crystal & symmetry & case & method & remark & result & measured \\
\hline
ZnRh$_{2}$SnO$_{6}$ & C2/m, no. 12 & - & r2SCAN+rVV10 & - & V/N 11 Å^3/atom & - \\
InAlSnO$_{4}$ & C2/m, no. 12 & - & r2SCAN+rVV10 & - & E$_{form}$ -2.2 eV per atom & - \\
LaSc$_{3}$Si$_{3}$ & Pnma, no. 62 & - & DFT-r2SCAN & the magnetic order is undecided & largest site-resolved magnetic moment 0.18 Bohr magnetons; volume magnetization μ$_{0M}$ 0.00 T; absolute value of the spin polarization at E$_{F}$ 0.00 %; ferromagnetic stabilization energy relative to the lowest competing magnetic order -1 meV per magnetic atom & - \\
WFe & P63/mmc & - & DFT-r2SCAN & - & largest site-resolved magnetic moment 2.42 Bohr magnetons; volume magnetization μ$_{0M}$ 0.00 T; absolute value of the spin polarization at E$_{F}$ 0.00 %; ferromagnetic stabilization energy relative to the lowest competing magnetic order -10 meV per magnetic atom & - \\
KTiTe2 & P2/c & (12-3) surface & DFT-r2SCAN & - & surface energy 0.3 J/m^2 & - \\
Co2O2(TeO3) & C2/c & - & r2SCAN+rVV10 & - & shear elastic modulus 47.5 GPa; Young modulus 123 GPa & - \\
NaAgMoO$_{4}$ & Imma, no. 74 & - & DFT-HSE06 & - & net magnetic moment μ 0.0 μB per atom & - \\
Ba$_{2}$Ni$_{2}$PdO$_{5}$ & I$\bar{4}$m2, no. 119 & - & DFT-r2SCAN & - & density ρ 6.15 g/cm^3; signed distance to the hull of all other phases (positive above) 176 meV/atom; cohesive energy E$_{c}$ 4.80 eV per atom & - \\
AlCr$_{7}$O$_{12}$ & R3, no. 146 & - & r2SCAN+U & - & theoretical energy gap 3.0 eV & - \\
Mo2FeB2 & P-6m2 & - & DFT-r2SCAN & - & shear elastic modulus 125 GPa; Young modulus 316 GPa & - \\
CrVO4-type TiPO4 & Cmcm & - & r2SCAN+U & - & E$_{form}$ -2.9 eV per atom & - \\
Mn2VO5 & C2/c & - & DFT-r2SCAN & - & largest site-resolved magnetic moment 3.94 Bohr magnetons; volume magnetization μ$_{0M}$ 0.00 T; ferromagnetic stabilization energy relative to the lowest competing magnetic order -37 meV per magnetic atom & - \\
HfI$_{2}$Br & C2/m, no. 12 & - & DFT-r2SCAN & - & density ρ 5.79 g/cm^3; signed distance to the hull of all other phases (positive above) 61 meV/atom; cohesive energy E$_{c}$ 3.68 eV per atom & - \\
HgThMoSe$_{6}$ & P1, no. 1 & - & r2SCAN+rVV10 & - & E$_{form}$ -0.9 eV per atom & - \\
Ca2TiVN4 & R-3m & double counting: fixed, bands: pbesol, kelvin: 600 & PBEsol+DMFT at 600 K with a fixed double counting & - & proportion of states on the magnetic ions at the poorer edge of the DMFT band gap, defined as 0 if the gap is absent or set by a broad band 0.00 % & - \\
ferric titanate & Cmc2$_{1}$, no. 36 & - & r2SCAN+U & - & largest site-resolved magnetic moment 3.68 Bohr magnetons; volume magnetization μ$_{0M}$ 0.00 T; ferromagnetic stabilization energy relative to the lowest competing magnetic order -186 meV per magnetic atom & - \\
Zr$_{2}$WSe$_{7}$ & Pm, no. 6 & - & r2SCAN+rVV10 & - & density ρ 6.39 g/cm^3; signed distance to the hull of all other phases (positive above) 104 meV/atom; cohesive energy E$_{c}$ 4.98 eV per atom; electronic DOS g(E$_{F}$) 0.08 per eV per atom & - \\
LuMoO$_{3}$ & P$\bar{1}$, no. 2 & - & DFT-r2SCAN & - & E$_{form}$ -2.8 eV per atom & - \\
BaNiInO$_{4}$ & Pmmn, no. 59 & - & r2SCAN+U & the magnetic order is undecided & net magnetic moment μ 0.1 μB per atom & - \\
NiIrCl5 & P-3 & - & r2SCAN+U+rVV10 & - & E$_{form}$ -0.8 eV per atom & - \\
Rh3V2O10 & P21/c & - & r2SCAN+rVV10 & the magnetic order is undecided & net magnetic moment μ 0.1 μB per atom & - \\
silver orthovanadate & P2$_{1}$2$_{1}$2, no. 18 & - & DFT-r2SCAN & - & theoretical smallest direct band-gap energy E$_{g}$,dir 1.48 eV & - \\
Fe3O4 & C2/m & - & r2SCAN+U & - & Young modulus 165 GPa & Fe3O4 (magnetite, Fd-3m): Young's modulus 219 GPa (mineral average) \\
Sc$_{2}$CdGa & Fm$\bar{3}$m, no. 225 & - & DFT-r2SCAN & - & shear elastic modulus 38.8 GPa; Young modulus 100 GPa & - \\
pyrochlore lutetium pyrogermanate & Fd$\bar{3}$m, no. 227 & - & DFT-r2SCAN & - & V/N 11 Å^3/atom & Lu2Ge2O7 (P41212): volume 12.43 Å³/atom (diffraction) \\
V$_{5}$Mn$_{2}$Zn$_{3}$ & C2/m, no. 12 & - & DFT-r2SCAN & - & density ρ 6.70 g/cm^3; signed distance to the hull of all other phases (positive above) 104 meV/atom; cohesive energy E$_{c}$ 3.46 eV per atom; electronic DOS g(E$_{F}$) 0.80 per eV per atom & - \\
trigonal selenium & - & - & r2SCAN+rVV10 & - & V/N 27 Å^3/atom & volume 27.26 Å³/atom (diffraction) \\
CaCr2O4 & Pmma & - & DFT-r2SCAN & - & density ρ 4.26 g/cm^3; signed distance to the hull of all other phases (positive above) 19 meV/atom; cohesive energy E$_{c}$ 5.63 eV per atom & CaCr2O4 (phase not stated): density 4.8 g/cm³ (pycnometry) \\
Ta$_{2}$NbC$_{3}$ & Immm, no. 71 & - & derived from the RPA on the volume (on r2SCAN's orbitals) & - & density (RPA) 12.29 g/cm^3 & - \\
Co$_{2}$RuIr & I$\bar{4}$m2, no. 119 & - & DFT-r2SCAN & - & E$_{form}$ 0.1 eV per atom & - \\
Fr$_{2}$SrCdAt$_{6}$(11$\bar{2}$0) surface & P$\bar{3}$m1, no. 164 & - & r2SCAN+rVV10 & - & surface energy 0.2 J/m^2 & - \\
MnScN$_{2}$ & I4$_{1}$/amd, no. 141 & - & DFT-r2SCAN & - & largest site-resolved magnetic moment 3.28 Bohr magnetons; volume magnetization μ$_{0M}$ 0.00 T; absolute value of the spin polarization at E$_{F}$ 0.00 %; ferromagnetic stabilization energy relative to the lowest competing magnetic order -23 meV per magnetic atom & - \\